| Compound | Space group | Case | Functional | Result | expt. |
|---|---|---|---|---|---|
| Ta2O5 (tantala) | Pmmn | point defect Al_Ta, doped with 6.25% aluminum | r2SCAN | lattice constant a 3.831 Å; lattice constant b 12.94 Å; lattice constant c 3.863 Å; mean distance from the doped site to its 6 nearest neighbours 1.913 Å; change in volume per atom -0.983 % | - |
| AsLa2Sb | R-3m | point defect Bi_Sb, on 1 of 7 sublattice sites | r2SCAN | lattice constant a 4.503 Å; lattice constant c 22.22 Å; mean distance from the doped site to its 6 nearest neighbours 3.279 Å; change in volume per atom 0.333 % | - |
| B2 MnNi | Pm-3m | point defect Si_Ni, on 1 of 16 sublattice sites | PBEsol | lattice constant a 2.866 Å; mean distance from the doped site to its 8 nearest neighbours 2.493 Å; change in volume per atom -0.321 % | - |
| Ag2GeHgSe2Te2 | C2 | - | r2SCAN | lattice constant a 13.67 Å; lattice constant b 6.157 Å; lattice constant c 6.137 Å | - |
| wakefieldite (yttrium orthovanadate) | - | point defect Al_V, on 1 of 6 sublattice sites | r2SCAN | lattice constant a 7.125 Å; lattice constant c 6.310 Å; mean distance from the doped site to its 4 nearest neighbours 1.744 Å; change in volume per atom 0.308 % | - |
| BaH2O4Sn2 | P21/m | point defect La_Ba, on 1 of 4 sublattice sites | r2SCAN | lattice constant a 7.094 Å; lattice constant b 5.704 Å; lattice constant c 7.524 Å; mean distance from the doped site to its 5 nearest neighbours 2.487 Å; change in volume per atom -4.535 % | - |
| Zr5NbC5 | C2/m | - | r2SCAN | lattice constant a 10.40 Å; lattice constant b 4.664 Å; lattice constant c 6.608 Å; density 6.648 g/cm³; mean distance to the nearest neighbour 2.275 Å; β of the conventional cell 108.4 ° | - |
| Al5Co2Ni | R-3m | point defect Cu_Co, doped with 12.5% copper | r2SCAN | lattice constant a 2.717 Å; lattice constant c 51.47 Å; mean distance from the doped site to its 12 nearest neighbours 2.614 Å; change in volume per atom -0.161 % | - |
| Cu3Pt | Pm-3m | point defect Nb_Pt, on 1 of 8 sublattice sites | r2SCAN | lattice constant a 3.692 Å; mean distance from the doped site to its 12 nearest neighbours 2.623 Å; change in volume per atom 0.753 % | - |
| MoO6W | P4mm | - | r2SCAN | lattice constant a 5.296 Å; lattice constant c 4.014 Å | - |
| Rh2PtIn | I4/mmm | - | r2SCAN | lattice constant a 4.032 Å; lattice constant c 7.616 Å | - |
| CaP2Zr | R-3m | point defect Sc_Zr, on 1 of 7 sublattice sites | r2SCAN | lattice constant a 3.865 Å; lattice constant c 19.82 Å; mean distance from the doped site to its 6 nearest neighbours 2.695 Å; change in volume per atom 0.270 % | - |
| B4Sc | P4/mbm | - | r2SCAN | lattice constant a 6.933 Å; lattice constant c 3.904 Å | - |
| Heusler AlNbRu2 | - | point defect Ag_Nb, on 1 of 8 sublattice sites | r2SCAN | lattice constant a 6.150 Å; mean distance from the doped site to its 8 nearest neighbours 2.687 Å; change in volume per atom -0.221 % | - |
| BiIn3Se6 | P21/m | Sn substituting for In (site 2 of 3), 1 in 12 | r2SCAN | lattice constant a 11.31 Å; lattice constant b 4.080 Å; lattice constant c 13.34 Å; mean distance from the doped site to its 5 nearest neighbours 2.803 Å; change in volume per atom 0.569 % | - |
| Mg3O4Zn | R3m | point defect N_O (site 1 of 8), doped with 12.5% nitrogen | r2SCAN | lattice constant a 2.957 Å; lattice constant c 59.87 Å; mean distance from the doped site to its 6 nearest neighbours 2.129 Å; change in volume per atom -0.078 % | - |
| O8Ta2Zn3 | C2/c | point defect As_Zn (site 1 of 2), on 1 of 6 sublattice sites | r2SCAN | lattice constant a 9.058 Å; lattice constant b 8.573 Å; lattice constant c 9.458 Å; mean distance from the doped site to its 4 nearest neighbours 2.213 Å; change in volume per atom 4.647 % | - |
| LaNi4Zn2 | I4/mmm | - | r2SCAN | lattice constant a 6.253 Å; lattice constant c 5.065 Å; density 8.460 g/cm³; mean distance to the nearest neighbour 2.485 Å; shortest distance between two atoms 2.403 Å | - |
| SiSrZn | P63/mmc | - | r2SCAN | lattice constant a 4.274 Å; lattice constant c 9.039 Å | a = 4.3, c = 9.02 Å (Ni2In type, X-ray diffraction) |
| Ge4SSe2Te | Pm | - | rev-vdW-DF2 | lattice constant a 4.455 Å; lattice constant b 3.920 Å; lattice constant c 11.12 Å; β of the conventional cell 90.49 ° | - |
| NNbO2Sr | P4mm | - | r2SCAN | lattice constant a 3.934 Å; lattice constant c 4.537 Å | - |
| TaTi8 | I4/mmm | - | r2SCAN | lattice constant a 8.760 Å; lattice constant c 4.091 Å; density 5.965 g/cm³; mean distance to the nearest neighbour 2.898 Å; shortest distance between two atoms 2.894 Å | - |
| C3MoSiTa | P3m1 | - | r2SCAN | lattice constant a 6.374 Å; lattice constant c 8.452 Å | - |
| Zr2TiIn | P4/mmm | - | r2SCAN | lattice constant a 4.385 Å; lattice constant c 4.343 Å | - |
| AlCaZn3 | I4mm | - | r2SCAN | lattice constant a 4.208 Å; lattice constant c 10.75 Å | - |
| AsCu3S2Se2 | Fmm2 | - | r2SCAN | lattice constant a 7.575 Å; lattice constant b 7.705 Å; lattice constant c 10.80 Å; density 5.138 g/cm³; mean distance to the nearest neighbour 2.303 Å; mean distance from As to its 4 nearest neighbours 2.356 Å | - |
| ILi2O6Y | R-3 | - | HSE06 | lattice constant a 5.129 Å; lattice constant c 15.13 Å; density 4.706 g/cm³; mean distance to the nearest neighbour 1.925 Å; shortest distance between two atoms 1.865 Å | - |
| AuBa8In2 | C2/m | - | r2SCAN | lattice constant a 21.28 Å; lattice constant b 5.973 Å; lattice constant c 8.152 Å; density 5.124 g/cm³; mean distance to the nearest neighbour 3.509 Å; β of the conventional cell 107.4 ° | - |
| AsCa2CdSb | Cmc21 | point defect Al_Cd, on 1 of 6 sublattice sites | r2SCAN | lattice constant a 4.476 Å; lattice constant b 16.40 Å; lattice constant c 7.568 Å; mean distance from the doped site to its 4 nearest neighbours 2.649 Å; change in volume per atom -0.717 % | - |
| AgPd2S3 | P-3m1 | point defect Te_S, on 1 of 18 sublattice sites | r2SCAN | lattice constant a 7.087 Å; lattice constant c 5.190 Å; mean distance from the doped site to its 4 nearest neighbours 2.664 Å; change in volume per atom 1.731 % | - |
| AgErO8W2 | C2/m | - | PBEsol | lattice constant a 9.814 Å; lattice constant b 10.69 Å; lattice constant c 7.141 Å | a = 9.86, b = 10.67, c = 7.2 Å (diffraction, on the paper's own axes) |
| CoIr2Zn | Cm | point defect Au_Zn, on 1 of 9 sublattice sites | PBEsol | lattice constant a 4.658 Å; lattice constant b 2.689 Å; lattice constant c 8.578 Å; mean distance from the doped site to its 12 nearest neighbours 2.713 Å; change in volume per atom 0.812 % | - |